First-principles data

compound	space group	theory	result	observed
marcasite-type P₂Ru	Pnnm	HSE06+D3	lattice constant a 5.050 Å; lattice constant b 5.822 Å; lattice constant c 2.818 Å	a = 5.117, b = 5.891, c = 2.871 Å (diffraction, on the paper's own axes)
γ-AlTi	P4/mmm	vdW-DF2	volume 16.7 Å³ per atom	-